First-principles data

Cu₁₆Rh₄Ti₃Ta (space group P4̄3m, cubic) | r2SCAN | formation energy: -0.2 eV per atom
SnGeHf₂Br₁₂ (space group C2/m, monoclinic) | MS0 (remark: doubtful) | hole mass (harmonic mean over directions): 0.481 m_e
FrCdP (space group P4/nmm) | PBEsol (remark: doubtful: the gap is so narrow that the bands may be inverted) | mean electron effective mass: 0.06 electron masses
PtSnHfS₆, substitutional Sb on the Pt site in a sheet, sublattice concentration 1/4 | HSE12 | electron affinity: 5.7 eV
TiZrHf₃Se₁₀ (space group Cm, monoclinic) | HSE06+D3 | lattice constant a: 23.03 Å | lattice constant b: 3.712 Å | lattice constant c: 8.969 Å | density: 6.491 g/cm³ | mean distance to the nearest neighbour: 2.624 Å | β of the conventional cell: 102.3 °
SnSrGeO₅ (space group C2/c, monoclinic), neutral Sn vacancy, 32-atom host supercell, chemical potentials taken from the elemental phases | MACE-MPA-0 (machine-learned potential) (remark: doubtful) | formation energy: 11.2 eV
Ti3SnC (space group P4/mbm), (100) surface, 11.8 Å film | OFR2 (remark: doubtful: it includes the strain energy of another functional's geometry) | surface energy: 2.1 J/m²
In₂AuPd₈(001) slab (space group C2/m, monoclinic), thickness t = 18.1 Å | r2SCAN-L | work function: 4.4 eV
perovskite AlTi₃C, substitutional Ge on the Ti site, sublattice concentration 1/24 | r2SCAN+SOC | substitution energy: 3.1 eV
HgCu₂SiTe₄ (space group Pmn2₁, orthorhombic) | r2SCAN | hole mass (harmonic mean over directions): 0.196 m_e
Mg₂Ba₃(101) slab (space group P4/mmm, tetragonal), thickness t = 8.4 Å | HSE06 | theoretical band gap: 0.0 eV
wolframite-type TaScO₄, substitutional Mo on the Ta site, sublattice concentration 1/4 | DD-r2SCANH (remark: doubtful) | theoretical widest gap near the Fermi level: 2.703 eV
Al₃GaAsSb₃ (space group Amm2, orthorhombic), neutral interstitial H atom, 32-atom host supercell | SCAN | theoretical gap between filled and empty levels: 0.000 eV
ZnNiY₂(110) slab (space group P4/mmm, tetragonal), thickness t = 12.1 Å | r2SCAN | density of states within about 0.2 eV of the Fermi level: 0.677 states/eV per atom
Hf5CuSb3 (space group P63/mcm), Bi substituting for Sb, 1 in 12 | r2SCAN+D3(BJ)-ATM+SOC | density of states within about 0.4 eV of the Fermi level: 0.501 states/eV per atom
Sc2HfCu (space group P4/mmm), (110) surface, 8.9 Å film | TASK | work function: 2.7 eV
Cr₂MnTeO₈ (space group Cmmm, orthorhombic), neutral O vacancy (next to 1 Cr, 1 Mn and 1 Te), 24-atom host supercell | r2SCAN (remark: not the ground state) | density of states within about 0.4 eV of the Fermi level: 0.271 states/eV per atom | spin polarisation near the Fermi level: 71.21 % | net spin moment of the cell: 17.77 μB | largest spin moment on one atom: 3.602 μB
Pd₄W (space group R3̄m, rhombohedral) | PBEsol | density of states within about 0.4 eV of the Fermi level: 1.111 states/eV per atom
CoFeMn₂, (11-20) film, ~7 Å thick, outermost Mn replaced by Cr | PBEsol (remark: doubtful) | net magnetic moment: 0.9 μB per atom
Sc₅As₄Se (space group Immm, orthorhombic), neutral Sc vacancy (site 2 of 3), 30-atom host supercell, chemical potentials taken from the elemental phases | HSE06 (remark: doubtful: it includes the strain energy of another functional's geometry) | formation energy: 4.4 eV
Gd₂Ge₂O₇(110) slab (space group C2/m, monoclinic), thickness t = 5.5 Å | PBEsol | surface energy: 1.0 J/m²
Al₃CuPd₂ (space group P3̄m1, trigonal) | PBEsol | volume: 14 Å³ per atom
BaSiGe (space group P2₁3, cubic) | LDA (remark: doubtful: it includes the strain energy of another functional's geometry) | energy of mixing from BaSi2 and BaGe2 in the P4332 structure: 13.44 meV/atom
alpha-PbO2-type SnO₂, substitutional As on the Sn site, sublattice concentration 1/8 | mBEEF | theoretical widest gap near the Fermi level: 1.200 eV | theoretical gap between filled and empty levels: 0.000 eV [measured: SnO2 (Pbcn): band gap 3.74 eV (film, optical transmission)]
CsO₂Cl(100) slab (space group Cmcm, orthorhombic), thickness t = 9.7 Å | PBEsol+D3 | ionization potential: 4.4 eV
Al₂NbTi₅C₄ (space group P3̄m1, trigonal), substitutional Pb on the Al site, with 16.7% lead | r2SCAN+SOC | density of states within about 0.4 eV of the Fermi level: 0.316 states/eV per atom
Sr2OPo (space group P4/nmm), (001) surface, 9.5 Å film | r2SCAN | ionization potential: 4.5 eV
SrLaO4 (space group Cm), (010) surface, 4.1 Å film | BLYP (remark: doubtful: it includes the strain energy of another functional's geometry) | surface energy: 0.7 J/m²
ZnSnO₂(001) slab (space group P1̄, triclinic), thickness t = 22.2 Å | HSE06 | theoretical band gap: 2.4 eV
Li2MgTiO4 (space group I-4m2), neutral Li interstitial, 40-atom cell | PBEsol (remark: doubtful) | net spin moment of the cell: 0.111 μB | largest spin moment on one atom: 0.019 μB
VOF(001) slab (space group P4₁2₁2, tetragonal), thickness t = 4.6 Å | HSE06 | theoretical band gap: 2.1 eV
KHS (space group Cmcm, orthorhombic), substitutional As on the S site, sublattice concentration 1/8 | SCAN | net spin moment of the cell: 1 μB | largest spin moment on one atom: 0.369 μB